| crystal | space group | system | functional | remark | result | experiment |
|---|---|---|---|---|---|---|
| LaHgCd | P6_3/mmc, no. 194 | - | r²SCAN+rVV10 | - | volume 26.0 Å³ per atom | - |
| ThMnSbN | P4/nmm, no. 129 | - | r2SCAN meta-GGA | - | density 8.23 g/cm³; energy above competing phases -103 meV/atom; cohesive energy 5.39 eV/atom | - |
| yavapaiite-type BaMo(PO4)2 | - | - | r²SCAN+rVV10 | - | shear modulus 38 GPa; Young's modulus 97 GPa | - |
| Pb3WO6 | P2_1/c, no. 14 | - | r2SCAN meta-GGA | - | calculated least direct gap 2.06 eV | - |
| NaAsSe2 | Cc, no. 9 | - | r2SCAN meta-GGA | - | volume 26.8 Å³ per atom | NaAsSe2 (Pc): volume = 25.47 Å³/atom (100 K, diffraction) |
| EuB2O3F2 | P-3 | - | r²SCAN+U, with Eu²⁺ and U = 5 eV | - | band gap with the 4f electrons by r2SCAN+U 3.88 eV | - |
| Lu3PtAg2Al3 | P-62m, no. 189 | compare: mixture | BEEF-vdW | - | formation energy in BEEF-vdW -0.584 eV per atom; spread of the formation energy over BEEF-vdW's ensemble 0.107 eV per atom; spread of the energy above the mixture of its competing phases 41 meV per atom; share of the ensemble in which it lies below the mixture of its competing phases 13 % | - |
| La3PtAu2As3 | P3m1, no. 156 | - | r2SCAN meta-GGA | - | volume 26.2 Å³ per atom | - |
| Zr2Nb3Sb3 | P6_3/mcm, no. 193 | - | DFT (PBE) | - | net moment 0.04 μB per atom | - |
| TaIr7 | Fmmm | - | r2SCAN meta-GGA | - | density 21.74 g/cm³; energy above competing phases 103 meV/atom; cohesive energy 7.50 eV/atom; states at Fermi level 0.91 per eV per atom | - |
| HgWF6 | R-3, no. 148 | - | r2SCAN meta-GGA | - | density 5.07 g/cm³; energy above competing phases 53 meV/atom; cohesive energy 4.19 eV/atom | - |
| N2H8S2O5 | P1 | no spin | r²SCAN+D4 | - | energy of formation -0.75 eV per atom | N2H8S2O5 (phase not stated): formation enthalpy = -299.5 kcal/mol (298 K) |
| Na2TlGdCl6 | R-3 | - | r²SCAN+rVV10 | the magnetic order is undecided | largest atomic moment 6.94 μB; magnetisation 0.28 T; lead of parallel spins over the best other order 0.0 meV per magnetic atom | - |
| RbCrCl3 | Cmcm, no. 63 | - | r²SCANh | - | net moment 0.00 μB per atom | - |
| CuCoO(PO4) | C2/c | - | r²SCANh | - | volume 10.7 Å³ per atom | - |
| TlAuS2 | P4/mbm, no. 127 | - | r²SCAN+rVV10 | - | bulk modulus 37 GPa | - |
| CoI2 | P4_2/nmc, no. 137 | - | r²SCAN+rVV10 | - | calculated least direct gap 1.27 eV | - |
| K3TiS4 | Pmm2, no. 25 | - | r²SCAN+rVV10 | - | energy of formation -1.46 eV per atom | - |
| ZrTaN | P4/nmm, no. 129 | - | r2SCAN meta-GGA | - | volume 14.5 Å³ per atom | - |
| Cs2HgGe4 | Pmmn, no. 59 | - | r²SCAN+rVV10 | - | net moment 0.00 μB per atom | - |
| Cs2P3 | Fmmm, no. 69 | - | LAK | - | energy of formation -0.62 eV per atom | - |
| Ba3Sn2O4Te3 | R3m | - | r²SCAN+rVV10 | - | calculated band gap 1.97 eV | - |
| Rb2ThF6 | P-62m, no. 189 | - | HSE06 hybrid DFT | - | calculated least direct gap 8.80 eV | - |
| KPbO(BO3) | Pnma, no. 62 | - | r2SCAN meta-GGA | - | energy of formation -1.81 eV per atom | - |